Ti3ON [#161], (10-14) facet by DFT-LDA → surface energy σ 2.51 J m-2
Fe5Co [#65], (120) facet by r2SCAN meta-GGA → surface energy σ 2.67 J m-2
CaGdO2 [#166] by BEEF-vdW → formation energy per atom -2.88 eV/atom
Ba3Au2 [#148] by r2SCAN+rVV10 → rigidity modulus 8 GPa, modulus of elasticity in tension 22 GPa
CuCdVO4 [#63] by the study of doping limits (r2SCAN, against HSE06's band edges) → E_CBM − E_pin for n-type doping 1.40 eV, p-type doping limit relative to the valence band maximum -0.15 eV
weberite-type Na2Te2O7 by DD-r2SCANH with spin-orbit coupling → computed band gap 4.18 eV
Ta2S [#57] by DFT-LDA → volume 16.8 Å^3/atom; vs lab value: volume = 17.35 Å³/atom (diffraction)
Tb4Rh7As6 [Im-3m], (111) surface by r2SCAN meta-GGA → surface energy σ 1.26 J m-2
Sb2S [#11] by r2SCAN+rVV10 → magnetic moment per atom 0.00 μB/atom
wurtzite BeO [P63mc] by an optimally tuned hybrid (PBE-based) → excess of the minimum direct energy gap over E_g as predicted by the optimally tuned hybrid 0.00 eV, tuned fraction of short-range exact exchange 36.6 %, spread of the Wannier function used for tuning 0.81 Å²
ordered Hg0.5Cd0.5Te [#160] by HSE06 hybrid DFT → computed smallest direct band-gap energy E_g,dir 0.59 eV
AgCuZnGeTe4 [#82] by DD-r2SCANH with spin-orbit coupling → computed band gap 0.64 eV
ordered Mg0.2Zn0.8Se [#156] by r2SCAN meta-GGA → ρ_calc 4.82 g/cc, ΔE vs. competing phases 13 meV per atom, cohesive energy E_c 2.98 eV/atom
CuPO3 [#148], (11-20) facet by r2SCAN meta-GGA (remark: perhaps lowered by a distortion) → surface energy σ 0.41 J m-2
Ag2InAlTe4 [#82] by r2SCAN+rVV10 → magnetic moment per atom 0.00 μB/atom
GdCuGa2 [#63] by r2SCAN meta-GGA → γ (most stable face and termination) 1.05 J m-2, work function of the most stable termination of the lowest-energy surface 4.32 eV